DFT results

Compound, Symmetry, Case, Method, Remark, Result, observed
Hf-Ti-Al compound Hf4TiAl3, Fmmm, -, DFT-r2SCAN, -, mean atomic volume 18.9 Å^3/atom, -
strontium ruthenium iron sulfide (Sr2RuFeS6), C2/m, -, DFT-HSE06, -, electronic density of states near the Fermi level (within about 0.2 eV) 0.228 states/eV per atom; degree of spin polarisation around EF -47.85 %; maximum spin magnetic moment on a single atom 3.771 Bohr magnetons, -
titanium vanadium molybdenum oxide (TiVMo2O6), R3, +2% [0001] uniaxial strain, PBEsol+DMFT, -, maximum dynamically screened moment of a d shell in the paramagnetic state 1.520 Bohr magnetons; largest instantaneous d-shell moment m_inst 2.125 Bohr magnetons, -
CrTeO6, P4/mmm, -, CHGNet 0.3.0 (machine-learned potential), -, lowest optical phonon frequency at Γ (imaginary shown as negative) -276.3 1/cm, -
Ta-Co-Pt-Al compound TaCoPtAl5, Pmm2, at the lattice parameters of TaCoNiAl5, r²SCAN+rVV10, -, electronic density of states near the Fermi level (within about 0.2 eV) 0.350 states/eV per atom, -
Cu2Sc2GeSiSb2, P-4m2, -, DFT-PBEsol, -, electronic density of states near the Fermi level (within about 0.2 eV) 0.449 states/eV per atom; arithmetic mean of the Voigt and Reuss shear moduli 47.64 GPa; E_Hill 121.8 GPa; second-order elastic constant C11 153.9 GPa; second-order elastic constant C12 70.10 GPa; second-order elastic constant C13 67.60 GPa, -
IrAsTe, Pca2_1, "-2.25% uniaxial deformation along [010], cell otherwise fixed", DFT-HSE06, -, calculated electronic band gap 1.34 eV, -
Au-Ag-Sn compound Au3AgSn3, Cm, "+1% (100) biaxial strain, out-of-plane dimension fixed", DFT-PBEsol, -, electronic density of states near the Fermi level (within about 0.2 eV) 0.371 states/eV per atom; E_strained − E_unstrained 2.241 meV per atom; half-trace of the in-plane stress tensor (compression negative) 1.789 GPa, -
V-Co-Pb compound V5CoPb2, P-4m2, -, DFT-PBEsol, "doubtful: the average over energy may be far from the value at the Fermi level itself, and can even change the other way", electronic density of states near the Fermi level (within about 0.2 eV) 0.932 states/eV per atom, -
kyanite (Al2SiO5), -, -1.6% [100] uniaxial strain, DFT-r2SCAN, -, directionally averaged hole effective mass (harmonic mean) 2.507 m0; E_strained − E_unstrained 2.855 meV per atom; uniaxial tensile stress (negative in compression) -5.918 GPa, -
lanthanum vanadium manganese phosphide (LaVMnP2), I-4m2, -, DFT-PBEsol, -, volumetric mass density 6.118 g cm⁻³; mean nearest-neighbour (NN) spacing 2.477 Å; lattice parameter a 3.741 Å; c 11.89 Å; average La-site bond length (8 nearest neighbors) 3.089 Å, -
B2 CoGa, Pm-3m, at 15 GPa, r²SCAN+SOC, -, mean atomic volume 10.8 Å^3/atom, CoGa (Pm-3m) at ambient pressure: volume = 11.92 Å³/atom (diffraction)